DFT results

Within SG4, monoclinic CaCu2Sn2 (C2/m) is found to have a volume of 20.7 Å³/atom. Within r²SCAN, hexagonal ordered Mg0.5Zn0.5O (P-6m2) (at a pressure of 4 GPa) is found to have a change in volume of -2.510 %. orthorhombic W5Mo (Cmmm) was studied in r²SCAN, where its volume equals 15.9 Å³/atom. Within SOGGA, monoclinic ordered Sr0.75Ca1.25As (C2) (sheared by +3.38% between the [010] and [001] axes) is found to have an energy relative to the unstrained cell of 2.203 meV/atom and a shear stress of 0.744 GPa. Within MACE-MPA-0 (machine-learned potential), rhombohedral V3Co4Zn (R-3m) (at the lattice parameters of Ti3Co4Zn) is found to have a lowest optical phonon at the zone centre (negative if imaginary) of 75.39 cm⁻¹. Within PBEsol+DMFT, Co2HfSi2 (I4/mmm) is found to have a largest lasting moment of a d shell in the paramagnet of 0.121 μB, a largest instantaneous moment of a d shell of 1.347 μB and a mass enhancement of the quasiparticles of 1.233. Within rev-vdW-DF2, monoclinic Fe2Sb2O7 (C2/m) (at the lattice parameters of Fe2As2O7) is found to have a density of states within about 0.4 eV of the Fermi level of 0.531 states/eV per atom, a spin polarisation near the Fermi level of -88.79 % and a largest spin moment on one atom of 3.614 μB. tetragonal ZrTiAu (I4mm) (at the lattice parameters of ZrTiPd) was studied in r²SCAN (remark: doubtful: the average over energy may be far from the value at the Fermi level itself, and can even change the other way), where its density of states within about 0.2 eV of the Fermi level equals 0.511 states/eV per atom. Within AM05, rhombohedral CdAt2 (R-3m) (at a pressure of 2 GPa) is found to have a calculated smallest direct gap of 1.343 eV. Cs2Pd2PtSe4 (Fmmm) (-0.75% biaxial strain in the (010) plane) was studied in r²SCAN, where its longest distance from Cs to its first shell of neighbours equals 4.332 Å and its strain normal to the (010) plane equals 0.577 %. monoclinic Sr4CdCuP2As2 (Pm) was studied in HSE, where its volume equals 28.5 Å³/atom. cubic Mg4Pt3AuSb4 (P-43m) was studied in PET-OMAD-S (machine-learned potential), where its shear modulus (Hill average) equals 35.48 GPa, its Young's modulus (Hill average) equals 93.92 GPa, its highest zone-centre vibration of the computed cell equals 244.0 cm⁻¹, its energy of mixing from MgPtSb and MgAuSb in the F-43m structure equals -10.81 meV/atom, its Poisson's ratio (Hill average) equals 0.324 and its longitudinal speed of sound in a polycrystal equals 3.886 km/s. cubic CaMgZnAl (F-43m) (at a pressure of 1.5 GPa) was studied in r2SCAN+D4, where its density of states within about 0.2 eV of the Fermi level equals 0.270 states/eV per atom and its mean Fermi velocity equals 10.09 10⁵ m/s. tetragonal LaZr2N3 (I4/mmm) was studied in GGA-PBEsol, where its bulk modulus equals 197 GPa. Within HISS+SOC, cubic MgZrAuAg (F-43m) is found to have a volume of 18.7 Å³/atom. Within r²SCAN, Cd2PbZnSe4 (I-42m) is found to have a calculated band gap of 1.27 eV. hexagonal Zr4AuGaN2 (P-6m2) was studied in GGA-PBEsol, where its formation energy equals -1.24 eV/atom. orthorhombic NbPt2Cu (Pmmm) (at the lattice parameters of WPt2Cu) was studied in HSE, where its lowest optical phonon at the zone centre (negative if imaginary) equals 105.2 cm⁻¹. Within r²SCAN, wurtzite magnesium telluride (uniaxial strain ε = -1% along [11-20]) is found to have a lowest optical phonon at the zone centre (negative if imaginary) of 40.93 cm⁻¹, a mean electronic relative permittivity of 4.954 and a long-wavelength refractive index (mean over directions) of 2.226. monoclinic plumbic chloride (C2/c) (at a pressure of 1.5 GPa) was studied in HSE06+D3(BJ), where its calculated band gap equals 2.95 eV. Within optB88-vdW, trigonal Sr2SCl2 (P-3m1) (remark: doubtful: it relaxed to a cell whose proportions differ from the given one's by over 8%) is found to have an elastic constant C13 of 32.12 GPa, an elastic constant C33 of 31.25 GPa, an elastic constant C44 of 28.41 GPa and a Poisson's ratio (Hill average) of 0.309. Within rSCAN, rhombohedral ordered Sr0.5Ca0.5Cl (R-3m) is found to have a density of states within about 0.2 eV of the Fermi level of 0.377 states/eV per atom and a mean Fermi velocity of 2.584 10⁵ m/s. tetragonal Be2SnSiAs4 (I-4) was studied in PET-MAD-S 1.6+D3(BJ) (machine-learned potential), where its formation energy equals -0.26 eV/atom. Sc2TiZn6 (P6/mmm) was studied in GGA-PBEsol, where its elastic constant C13 equals 53.50 GPa, its elastic constant C33 equals 135.9 GPa, its elastic constant C44 equals 59.00 GPa, its largest spin moment on one atom equals 0.296 μB, its Poisson's ratio (Hill average) equals 0.223 and its longitudinal speed of sound in a polycrystal equals 5.460 km/s. Within HSE, trigonal SrCa2As2 (P-3m1) (at the lattice parameters of SrCa2P2) is found to have a calculated band gap of 2.19 eV. CrNi2Ag (P4/mmm) (at 5 GPa) was studied in r²SCAN, where its volume equals 12.0 Å³/atom. Within r²SCAN, monoclinic calcium metaniobate (C2/m) is found to have a lowest optical phonon at the zone centre (negative if imaginary) of 144.8 cm⁻¹, a mean electronic relative permittivity of 3.961 and a long-wavelength refractive index (mean over directions) of 1.990. As measured, CaNb2O6 (fersmite, Pbcn) has a refractive index of 2.19 (at 589 nm, greatest principal value, natural mineral, about 6 wt% rare-earth oxides and 2 wt% TiO2). rhombohedral strontium titanium oxide (R3c) was studied in MACE-MPA-0+D3(BJ) (machine-learned potential), where its volume equals 12.0 Å³/atom. When SrTiO3 (Pm-3m) is measured, the volume is 11.91 Å³/atom (diffraction). Within HSE, cubic Sc6Al2O (Fm-3m) is found to have a density of states within about 0.2 eV of the Fermi level of 0.810 states/eV per atom, a shear modulus (Hill average) of 51.70 GPa, a Young's modulus (Hill average) of 128.7 GPa, an elastic constant C11 of 129.0 GPa, an elastic constant C12 of 61.39 GPa and an elastic constant C44 of 68.71 GPa. Within r²SCAN, tetragonal Mg4Mn4Si3Ge (I4mm) (remark: not the ground state; doubtful: the cells may be in different spin or electronic states, so their differences needn't come from the stated change) is found to have a volume of 15.9 Å³/atom. Within PBEsol+DMFT, cubic TaFeIrAl (F-43m) is found to have a largest lasting moment of a d shell in the paramagnet of 1.110 μB, a largest instantaneous moment of a d shell of 1.907 μB and a mass enhancement of the quasiparticles of 2.911. tetragonal Ta3Cu2 (I4/mmm) was studied in GGA-PBEsol, where its elastic constant C33 equals 308.9 GPa, its elastic constant C44 equals 82.95 GPa, its Poisson's ratio (Hill average) equals 0.336, its longitudinal speed of sound in a polycrystal equals 4.499 km/s, its transverse speed of sound in a polycrystal equals 2.234 km/s and its elastic Debye temperature equals 300.6 K.